[PBE+D3(BJ)] W3MoSe5Te3 (Pm, monoclinic) (remark: doubtful): hole conductivity effective mass (directional harmonic mean) = 1.228 m₀
[DFT-LDA] In4AlP5 (R3m, rhombohedral), -1% biaxial strain in the (0001) plane: calculated minimum direct band gap = 0.865 eV; vs lab value: Al0.2In0.8P (P63mc): band gap 1.8 eV (nanostructure, 300 K, broad cathodoluminescence peak assigned to the shell)